Simulation summary

NiRu (No. 123), lattice fixed to that of NiFe; SevenNet-l3i5 (machine-learned potential); softest optical mode frequency at q = 0 (negative if unstable) 198.1 cm⁻¹
ScPb2TaO6 (No. 25); PBE; calculated Eg 2.5 eV
Fe6GaAs (P-6m2), spins ferromagnetic; PBE; DOS within ~0.2 eV of EF 0.697 states/eV per atom; near-EF spin polarization -11.75 %; largest atomic spin magnetic moment 2.291 Bohr magnetons
Rb2PtC2 (No. 164), lattice fixed to that of K2PtC2; PBEsol; electron effective mass 0.29 m0
HfFeCoNi (P4mm); PBEsol; magnetic moment per atom 0.9 μ_B/atom
Pb2ZrTiO6 (PZT 50/50) (No. 107); SCAN; calculated Eg (direct) 3.034 eV
MgZnSe2 (No. 156); PBE; hole conductivity effective mass (directional harmonic mean) 0.365 m0; shear modulus (VRH average) 19.63 GPa; Hill-averaged Young's modulus 52.05 GPa; C11 77.51 GPa; C12 38.30 GPa
ScGaN2 (No. 166), (0001) biaxial strain, ε∥ = +1%, ε⊥ = 0; HSE06; calculated Eg 2.7 eV
cuprite (cuprous oxide); CHGNet 0.3.0 (machine-learned potential); V/N 13 A^3/atom; vs experimental value: volume = 12.96 Å³/atom (diffraction)
LaYAl2O6 (No. 164); MACE-MPA-0 (machine-learned potential); heat of formation -3.3 eV atom⁻¹
BiScAl2O6 (No. 121), pressure: 4 GPa; PBEsol; hole conductivity effective mass (directional harmonic mean) 0.923 m0
Ge7Si3 (No. 160), (0001)-plane biaxial strain: +1.5%; GFN1-xTB (tight binding) (remark: doubtful: the gap is so narrow that the bands may be crossed or inverted); calculated Eg (direct) 0.106 eV
Ni2GaBi (No. 26); LDA; DOS within ~0.2 eV of EF 0.342 states/eV per atom
NbTaAl6 (No. 123), pressure: 16 GPa; r²SCAN+SOC; V/N 14 A^3/atom
BaSrTi2O6 (BST50) (No. 99); HSE06; calculated Eg 3.3 eV; vs experimental value: BaSrTi2O6 (alloy, Pm-3m): band gap = 3.46 eV (film, optical absorption edge)
Fe3Rh3AsP2 (Pm); MACE-MPA-0 (machine-learned potential); V/N 13 A^3/atom
TiMo3S4Se4 (No. 25), (010)-plane biaxial strain: +1%; r2SCAN; calculated Eg 0.0 eV
ZrTi9Ge6 (No. 38); PBE; DOS within ~0.4 eV of EF 0.763 states/eV per atom
CoAuAl (P3m1); PBEsol; calculated Eg 0.0 eV
WMo3Se8 (Pm); LDA; DOS within ~0.4 eV of EF 0.299 states/eV per atom
wurtzite boron phosphide; LDA; isotropic aggregate VP 11.47 km/s; polycrystalline transverse sound velocity 7.435 km/s; elastic Debye temperature θD 1081 K; vs experimental value: BP (F-43m): Debye temperature = 985 K
FeNi (No. 166); rVV10; DOS within ~0.2 eV of EF 0.966 states/eV per atom; average band velocity magnitude at EF 3.369 10⁵ m/s; near-EF spin polarization -38.07 %; largest atomic spin magnetic moment 2.372 Bohr magnetons; vs experimental value: Fe0.5Ni0.5 (alloy, Fm-3m): ordered moment = 2.54 μB (single crystal, for Fe, 300 K, disordered, neutron scattering)
NiAs-type molybdenum mononitride, (10-10)-plane biaxial strain: -1.6%; PBEsol; V/N 10 A^3/atom; vs experimental value: unstrained MoN (P63mc): volume = 10.01 Å³/atom (diffraction)
GaInAsBi (R3m), on the lattice of GaInAsSb; PBE; average nearest-neighbor distance 2.574 Å; ⟨d⟩ from the Bi site to its 4 NNs 2.756 Å